Computed values

When orthorhombic Ba$_4$Mn$_6$BiSbAs$_6$ [#71] is calculated with r2SCAN, the volume is 25.8 Å³/atom.

When the (102) face of paramontroseite vanadium(IV) oxide is calculated with r2SCAN, the surface energy is 0.61 J/m2.

We ran r2SCAN+rVV10 on trigonal Zn$_2$SnAs$_2$Te [#156] and found that its shear modulus is 29 GPa and its Young's modulus is 75 GPa.

When triclinic BP$_3$N$_6$ [#1] is calculated with HSE06, the theoretical band gap is 5.40 eV.

We ran r2SCAN+rVV10 on AlSn2Bi [P-3] and found that its density is 6.38 g/cm³, its energy above competing phases is 41 meV/atom, its cohesive energy is 3.26 eV/atom and its states at Fermi level is 0.17 per eV per atom.

When rhombohedral Li$_2$MgFe$_2$O$_5$ [#166] is calculated with r2SCAN+U, the energy of formation is -1.97 eV/atom.

When VSCl [Cc] is calculated with r2SCAN+rVV10, the shear modulus is 21 GPa and the Young's modulus is 53 GPa.

We ran r2SCAN+rVV10 on monoclinic ordered Sn$_{0.75}$Ge$_{0.25}$Te [#6] and found that its density is 6.24 g/cm³, its energy above competing phases is 32 meV/atom and its cohesive energy is 3.26 eV/atom.

When triclinic CsBaSi$_2$NH$_6$F$_{22}$ [#1] is calculated with derived from DFT (r2SCAN), the band gap of the r2SCAN run from which G0W0 starts is 4.59 eV.

When the (111) face of tetragonal NaLiHgO$_2$ [#129] is calculated with r2SCAN, the surface energy is 0.49 J/m2.

We ran HSE06 on monoclinic K$_2$Mg$_2$TeO$_6$ [#12] and found that its theoretical band gap is 4.96 eV.

We ran r2SCAN on K2MnH4 [Pnma] and found that its bulk modulus is 16 GPa.

We ran r2SCAN on hexagonal Ta$_2$MoFe$_6$ [#186] and found that its largest atomic moment is 2.64 μB, its magnetisation is 1.38 T, its size of the spin polarisation at Fermi level is 18 % and its lead of parallel spins over the best other order is 9 meV per magnetic atom.

We ran r2SCAN on YFeGeSi [Cmcm] and found that its net moment is 0.00 μB/atom.

When NaSrRuSiO6 [F-43m] is calculated with HSE06, the net moment is 0.00 μB/atom.

When Sr2VO4F [Pc] is calculated with r2SCAN, the volume is 15.5 Å³/atom.

When orthorhombic LaMoO$_3$ [#62] is calculated with r2SCAN, the net moment is 0.00 μB/atom.

When Sc2GeSe5 [Imm2] is calculated with r2SCAN+rVV10, the theoretical least direct gap is 1.18 eV.

When WMn2B4 [Immm] is calculated with r2SCAN, the shear modulus is 210 GPa and the Young's modulus is 503 GPa.

When trigonal VCo$_3$Be$_2$ [#164] is calculated with r2SCAN, the density is 7.11 g/cm³, the energy above competing phases is 37 meV/atom, the cohesive energy is 4.63 eV/atom and the states at Fermi level is 0.16 per eV per atom.

We ran r2SCAN on cubic NiIr$_7$ [#225] and found that its volume is 13.9 Å³/atom.

When monoclinic Hf$_3$TiN$_5$ [#8] is calculated with r2SCAN, the volume is 12.2 Å³/atom.

We ran HSE06 on trigonal CaCd$_2$P$_2$ [#164] and found that its theoretical band gap is 1.61 eV. As measured, it has a band gap of 1.58 eV (powder, photoluminescence).

We ran r2SCAN+U on cubic Mg$_3$VO$_4$ [#221] and found that its theoretical least direct gap is 2.67 eV.